| formula | space group | system | functional | cell volume per atom [Å³/atom] | expt. |
|---|---|---|---|---|---|
| Sr$_4$CdO$_5$ | I4/m | - | r2SCAN | 16.3 | - |
| Nb$_3$Mo | P4/mmm | - | r2SCAN | 17.3 | - |
| La$_{35}$YMo$_6$O$_{72}$ | P1 | - | r2SCAN | 15.9 | - |
| orthorhombic GeS | Pnma | - | r2SCAN+D4 | 21.3 | volume 20.48 Å³/atom (diffraction) |
| Fe$_7$PtSe$_{16}$ | R$\bar{3}$ | - | r2SCAN | 16.4 | - |
| Hg$_2$WO$_4$ | C2/c | - | r2SCAN | 16.4 | - |
| SmAuPb | P6$_3$mc | - | r2SCAN | 25.5 | - |
| LuAg$_{40}$Sb$_7$S$_{32}$ | Cm | - | r2SCANh | 21.4 | - |
| NaFeF$_3$ | Cmcm | - | r2SCAN+U | 11.7 | volume 11.95 Å³/atom (300 K, diffraction) |
| Cu$_8$Ge | I4/mmm | - | r2SCAN | 11.8 | - |
| Nd$_4$SmN$_4$ | C2/m | - | r2SCAN | 19.1 | - |
| Cu$_5$Sn$_7$ | I4mm | - | r2SCAN+rVV10 | 20.0 | - |
| CdI2-type PdTe$_2$ | - | NSP calculation | r2SCAN+rVV10 | 24.5 | PdTe2 (P-3m1): volume 23.90 Å³/atom (113 K, diffraction) |
| Pd5SnSi | P4/mmm | - | r2SCAN | 15.7 | - |
| Sc5Te4 | I4/m | - | r2SCAN+rVV10 | 26.7 | - |
| LiIn$_5$S$_8$ | P$\bar{4}$2m | - | r2SCAN+rVV10 | 24.8 | - |